DFT results

We ran GFN1-xTB (tight binding) on SiGeC3 (space group Cm) and found that its volume is 11 Å³ per atom.
We ran MACE-MPA-0 (machine-learned potential) on AsCaCu (space group P-62m) and found that its volume is 19 Å³ per atom.
We ran GGA-PBEsol on CuO (space group Fm-3m) and found that its volume is 9 Å³ per atom. When CuO (C2/c) is measured, the volume is 10.13 Å³/atom (diffraction).
When Ir2Zr (space group I41/amd) is calculated with GGA-PBEsol, the volume is 16 Å³ per atom. When Ir2Zr (Fd-3m) is measured, the volume is 16.61 Å³/atom (diffraction).